Computed values

zinc-blende InSb (F-43m), +1% uniaxial strain along [110] / DFT-r2SCAN / average volume per atom: 35 Å^3/atom [lab value: unstrained InSb (F-43m): volume 33.85 Å³/atom (diffraction)]
Sr2GeO4 (I4/mmm), +1% biaxial strain in the (001) plane / rigid-ion Morse (force field) / average volume per atom: 13 Å^3/atom